{"compound": "HfNb2C2", "space_group": "R-3m", "method": "r2SCAN", "mass per unit volume [g/cc]": 9.587, "mean nearest-neighbour (NN) spacing [Å]": 2.213, "cell parameter a [Å]": 3.192, "c [Å]": 22.87, "Nb-site bond length averaged over the 3 nearest neighbours [Å]": 2.188}
{"compound": "PtSn3S8", "space_group": "R-3m", "method": "r2SCAN", "mass per unit volume [g/cc]": 4.862, "mean nearest-neighbour (NN) spacing [Å]": 2.474, "cell parameter a [Å]": 7.358, "c [Å]": 17.65, "Pt-site bond length averaged over the 6 nearest neighbours [Å]": 2.403}
{"compound": "Ta2V2C3", "space_group": "R3m", "method": "r2SCAN", "mass per unit volume [g/cc]": 10.69, "mean nearest-neighbour (NN) spacing [Å]": 2.112, "cell parameter a [Å]": 3.032, "c [Å]": 29.27, "average V-site bond length (first coordination sphere) [Å]": 2.094}
{"compound": "MgTa2O6", "space_group": "C2/m", "method": "r2SCAN", "mass per unit volume [g/cc]": 7.198, "mean nearest-neighbour (NN) spacing [Å]": 1.880, "cell parameter a [Å]": 9.834, "b lattice parameter [Å]": 3.755, "c [Å]": 6.672, "β (conventional cell) [deg]": 115.4}
{"compound": "LaAgO3", "space_group": "Ama2", "method": "HSE06", "mass per unit volume [g/cc]": 6.549, "mean nearest-neighbour (NN) spacing [Å]": 2.067, "cell parameter a [Å]": 5.668, "b lattice parameter [Å]": 13.12, "c [Å]": 4.022, "Ag-site bond length averaged over the 4 nearest neighbours [Å]": 1.978}
{"compound": "Ba3SrCu4Sb4", "space_group": "C2/m", "method": "r2SCAN", "mass per unit volume [g/cc]": 6.031, "mean nearest-neighbour (NN) spacing [Å]": 2.925, "cell parameter a [Å]": 20.45, "b lattice parameter [Å]": 4.575, "c [Å]": 7.924, "β (conventional cell) [deg]": 112.8}
{"compound": "Pt2Cu3", "space_group": "C2/m", "method": "r2SCAN", "mass per unit volume [g/cc]": 14.64, "mean nearest-neighbour (NN) spacing [Å]": 2.585, "cell parameter a [Å]": 8.264, "b lattice parameter [Å]": 3.790, "c [Å]": 5.859, "β (conventional cell) [deg]": 134.1}
{"compound": "NiAs-type PtBi", "method": "PBEsol", "mass per unit volume [g/cc]": 14.87, "mean nearest-neighbour (NN) spacing [Å]": 2.852, "avg. distance from Pt to its 6 NNs [Å]": 2.852}
{"compound": "InAl3P2As2", "space_group": "Cmm2", "method": "HSE06", "mass per unit volume [g/cc]": 3.697, "mean nearest-neighbour (NN) spacing [Å]": 2.429, "cell parameter a [Å]": 8.017, "b lattice parameter [Å]": 8.041, "c [Å]": 5.680, "avg. distance from As to its 4 NNs [Å]": 2.488}
{"compound": "Ba2SrZn2", "space_group": "P-3m1", "method": "r2SCAN", "mass per unit volume [g/cc]": 4.285, "mean nearest-neighbour (NN) spacing [Å]": 3.305, "cell parameter a [Å]": 5.592, "c [Å]": 7.055, "Zn-site bond length averaged over the 11 nearest neighbours [Å]": 3.542}
{"compound": "La4Ga2Al4SnGe", "space_group": "Imm2", "method": "r2SCAN", "mass per unit volume [g/cc]": 5.510, "mean nearest-neighbour (NN) spacing [Å]": 2.785, "cell parameter a [Å]": 4.383, "b lattice parameter [Å]": 17.97, "c [Å]": 7.606, "avg. distance from Ge to its 3 NNs [Å]": 2.466}
{"compound": "HfMoTe4", "space_group": "P2", "method": "r2SCAN+rVV10", "mass per unit volume [g/cc]": 7.765, "mean nearest-neighbour (NN) spacing [Å]": 2.773, "avg. distance from Hf to its 6 NNs [Å]": 2.857}
{"compound": "TaSb4", "space_group": "C2/c", "method": "PBEsol", "mass per unit volume [g/cc]": 8.085, "mean nearest-neighbour (NN) spacing [Å]": 2.735, "cell parameter a [Å]": 6.451, "b lattice parameter [Å]": 13.21, "c [Å]": 6.825, "β (conventional cell) [deg]": 109.3}
{"compound": "SnTiPtSe6", "space_group": "R3", "method": "r2SCAN+D3(BJ)", "mass per unit volume [g/cc]": 6.483, "mean nearest-neighbour (NN) spacing [Å]": 2.539, "cell parameter a [Å]": 6.400, "c [Å]": 18.10, "avg. distance from Pt to its 6 NNs [Å]": 2.522, "avg. distance from Ti to its 6 NNs [Å]": 2.584}
{"compound": "AuGaSTe", "space_group": "I212121", "method": "r2SCAN", "mass per unit volume [g/cc]": 6.952, "mean nearest-neighbour (NN) spacing [Å]": 2.467, "cell parameter a [Å]": 5.872, "b lattice parameter [Å]": 6.102, "c [Å]": 11.37, "Au-site bond length averaged over the 4 nearest neighbours [Å]": 2.645}
{"compound": "Ca2SbI", "space_group": "R-3m", "method": "PBEsol", "mass per unit volume [g/cc]": 4.099, "mean nearest-neighbour (NN) spacing [Å]": 3.140, "cell parameter a [Å]": 4.563, "c [Å]": 22.16, "Sb-site bond length averaged over the 6 nearest neighbours [Å]": 3.054}
{"compound": "ScInN2", "space_group": "Cm", "method": "HSE06", "mass per unit volume [g/cc]": 5.260, "mean nearest-neighbour (NN) spacing [Å]": 2.111, "cell parameter a [Å]": 12.48, "b lattice parameter [Å]": 3.544, "c [Å]": 6.106, "β (conventional cell) [deg]": 118.6}
{"compound": "NiAs-type PtSn", "space_group": "P63/mmc", "method": "r2SCAN", "mass per unit volume [g/cc]": 12.84, "mean nearest-neighbour (NN) spacing [Å]": 2.746, "cell parameter a [Å]": 4.137, "c [Å]": 5.476, "Pt-site bond length averaged over the 6 nearest neighbours [Å]": 2.748, "experimental value": "density = 13.18 g/cm³ (niggliite, nickeline group), a = 4.1, c = 5.43 Å (NiAs type)"}
{"compound": "ZnPbF6", "space_group": "R-3", "method": "r2SCAN", "mass per unit volume [g/cc]": 5.805, "mean nearest-neighbour (NN) spacing [Å]": 2.022, "cell parameter a [Å]": 5.172, "c [Å]": 14.32, "Zn-site bond length averaged over the 6 nearest neighbours [Å]": 2.013, "experimental value": "a = 5.21, c = 14.15 Å"}
{"compound": "Ti5In", "space_group": "P4/mmm", "method": "r2SCAN", "mass per unit volume [g/cc]": 5.480, "mean nearest-neighbour (NN) spacing [Å]": 2.829, "cell parameter a [Å]": 3.380, "c [Å]": 9.393, "Ti-site bond length averaged over the 14 nearest neighbours [Å]": 3.032}
{"compound": "Ru4Ni2Al3Ga3", "space_group": "I4/mmm", "method": "PBEsol", "mass per unit volume [g/cc]": 8.762, "mean nearest-neighbour (NN) spacing [Å]": 2.538, "cell parameter a [Å]": 4.215, "c [Å]": 17.32, "avg. distance from Al to its 14 NNs [Å]": 2.724, "avg. distance from Ga to its 14 NNs [Å]": 2.724}
{"compound": "Al2B4N5Sb", "space_group": "R3", "method": "r2SCAN", "mass per unit volume [g/cc]": 4.076, "mean nearest-neighbour (NN) spacing [Å]": 1.666, "cell parameter a [Å]": 5.078, "c [Å]": 15.82, "Sb-site bond length averaged over the 3 nearest neighbours [Å]": 2.164}
{"compound": "CaHfIrAl", "space_group": "F-43m", "method": "HSE06", "mass per unit volume [g/cc]": 10.22, "mean nearest-neighbour (NN) spacing [Å]": 2.848, "cell parameter a [Å]": 6.577, "Ca-site bond length averaged over the 8 nearest neighbours [Å]": 2.848}
{"compound": "Co2SiGe2", "space_group": "P-3m1", "method": "r2SCAN", "mass per unit volume [g/cc]": 7.535, "mean nearest-neighbour (NN) spacing [Å]": 2.388, "cell parameter a [Å]": 3.925, "c [Å]": 4.811, "Si-site bond length averaged over the 6 nearest neighbours [Å]": 2.378}